Computed values

Q: What does Tersoff (force field) give for GeSi3 [P-4m2] (-3% biaxial strain in the (100) plane)?
A: The V/N is 19.8 Å³ per atom.

Task: estimate the PBEsol result for CoPtCu [P3m1] (remark: not the ground state).
Answer: V/N 12.6 Å³ per atom

Experimentally, Zr (Im-3m) has a volume of 23.72 Å³/atom (diffraction).
Q: What does PBE give for orthorhombic zirconium (Zr) [Ibam]?
A: The V/N is 23.4 Å³ per atom.

Task: estimate the rVV10 result for monoclinic VFeP2S6 [C2] (at 3 gigapascals).
Answer: V/N 18.2 Å³ per atom

Q: What does PET-OMat-S+D3(BJ) (machine-learned potential) give for InSbSeTe2 [R3m] (-1.5% uniaxial strain along [1-100])?
A: The V/N is 28.7 Å³ per atom.

Task: estimate the PBEsol result for orthorhombic Ge3Si11 [Imm2] (+1.5% [100] uniaxial strain).
Answer: V/N 20.7 Å³ per atom

Q: What does r²SCAN give for ilmenite-type magnesium metastannate [R-3] (at 2.5 gigapascals)?
A: The V/N is 11.1 Å³ per atom.

Task: estimate the r²SCAN result for orthorhombic ordered WGe0.5Si1.5 [Cmmm] (-3% [100] uniaxial strain).
Answer: V/N 13.6 Å³ per atom

Task: estimate the AM05 result for tetragonal PbSnSeTe [P4/mmm] (+1.5% [100] uniaxial strain).
Answer: V/N 30.4 Å³ per atom

Task: estimate the vdW-DF result for orthorhombic BaTeSe [Fmmm] ((010)-plane biaxial strain: -0.5%).
Answer: V/N 38.4 Å³ per atom

Q: What does SevenNet-0 (machine-learned potential) give for orthorhombic MoSnS4 [Cmmm] (at 1 gigapascals)?
A: The V/N is 21.9 Å³ per atom.

Q: What does WC give for cubic ordered BaZr0.5Ti0.5O3 [Fm-3m]?
A: The V/N is 13.6 Å³ per atom.

Task: estimate the MACE-MPA-0 (machine-learned potential) result for trigonal Si3C [P3m1] (at 1.5 gigapascals).
Answer: V/N 14.4 Å³ per atom

Task: estimate the PET-OMat-S (machine-learned potential) result for FeCu3 [P4/mmm] (+2.4% biaxial strain in the (001) plane).
Answer: V/N 12.1 Å³ per atom

Task: estimate the PET-OMat-S (machine-learned potential) result for rhombohedral VNb3N4 [R-3m] (at 5 gigapascals).
Answer: V/N 10.3 Å³ per atom

Task: estimate the EAM (force field) result for rhombohedral CoNi2Fe2 [R3m].
Answer: V/N 11.2 Å³ per atom